1. AuGaTe2 [C2/m]: MACE-MPA-0 (machine-learned potential) formation energy -0.15 eV per atom
2. orthorhombic sodium iron fluoride NaFeF3 [#63], (010) in-plane biaxial strain of +1.5%: PBE largest spin moment on one atom 3.565 μB; vs expt.: unstrained NaFeF3 (Pnma): ordered moment = 4.242 μB (for Fe, powder neutron diffraction)
3. Sn4GeSi7 [Cm], +2% uniaxial strain along [010]: r²SCAN+rVV10 density of states within about 0.4 eV of the Fermi level 0.089 states/eV per atom
4. monoclinic Ti2V2Si3Pd [#6]: PBE mean distance from the Pd site to its 9 nearest neighbours 2.613 Å
5. rhombohedral ordered Ge0.5Si0.5N [#160]: PET-MAD-S 1.6+D3(BJ) (machine-learned potential) (remark: without LO-TO splitting) highest zone-center phonon 959 cm⁻¹
6. tetragonal potassium aluminum zirconium oxide KAlZr2O6 [#123]: SCAN (remark: doubtful: it includes the strain energy of another functional's geometry) formation energy -2.63 eV per atom
7. MgScSe2I [I-4m2], +0.75% shear strain between [001] and [100]: HSE06 theoretical band gap 2.68 eV
8. Zn2SSe [P3m1], -2.4% biaxial strain in the (0001) plane: PBEsol electron effective mass 0.13 electron masses
9. cubic Nb6InPb intermetallic [#200], (001) in-plane biaxial strain of +3%: revPBE density of states within about 0.2 eV of the Fermi level 1.317 states/eV per atom
10. hexagonal ordered W0.5Mo0.5Co3 [#187], ε_[11-20] = +2%, uniaxial: MACE-MPA-0 (machine-learned potential) volume 11.7 Å³ per atom
11. trigonal Te [P3121]: PBE (remark: doubtful) lattice constant a 4.478 Å, mean distance to the nearest neighbour 2.915 Å; vs expt.: a = 4.45, c = 5.91 Å (hexagonal (trigonal symmetry))
12. hexagonal titanium niobium aluminum carbide TiNbAlC [#187], (0001) in-plane biaxial strain of +1.6%: rev-vdW-DF2 density of states within about 0.2 eV of the Fermi level 0.365 states/eV per atom, energy relative to the unstrained cell 7.594 meV/atom, mean in-plane stress, positive in tension 5.018 GPa
13. Pt2Au [P-3m1]: PW91 density of states within about 0.2 eV of the Fermi level 1.205 states/eV per atom, mean Fermi velocity 3.972 10⁵ m/s
14. B2 AgMg: PBEsol bulk modulus 74 GPa; vs expt.: bulk modulus = 65.5 GPa (beta', single crystal, 300 K, from single-crystal elastic constants)
15. monoclinic Zr3GeO8 [#12]: MACE-MPA-0 (machine-learned potential) formation energy -3.01 eV per atom
16. Li12Sc4SO11 [Amm2], on the lattice of Li12Mn4SO11: PBEsol mean distance to the nearest neighbour 1.895 Å, mean distance from the Sc site to its 4 nearest neighbours 2.040 Å
17. HfZrNb2O8 [C222]: PBEsol formation energy -2.96 eV per atom
18. rhombohedral MgGeN2 [#160]: LDA hole mass (harmonic mean over directions) 0.448 m_e, shear modulus (Hill average) 77.40 GPa, Young's modulus (Hill average) 196.8 GPa, elastic constant C11 275.5 GPa, elastic constant C12 92.92 GPa, elastic constant C13 58.24 GPa
19. monoclinic WGeSi [#8], (001) in-plane biaxial strain of +2%: PBE theoretical band gap 0.00 eV
20. orthorhombic Ru11Pt intermetallic [#25], ε_[100] = +0.75%, uniaxial: r2SCAN longest distance from Pt to its first shell of neighbours 2.729 Å, mean transverse strain -0.188 %
21. TaLiS2 [P63/mmc]: PET-MAD-S 1.6 (machine-learned potential) formation energy -1.24 eV per atom
22. TiSiO4 [P2]: LDA (remark: doubtful: it includes the strain energy of another functional's geometry) formation energy -3.10 eV per atom
23. NaSrIn3P4 [P-43m]: PBEsol electron effective mass 0.05 electron masses
24. monoclinic Pb4SSe2Te [#12], +2% [010] uniaxial strain, lateral dimensions fixed: PBEsol energy relative to the unstrained cell 3.060 meV/atom, uniaxial stress, positive in tension 1.710 GPa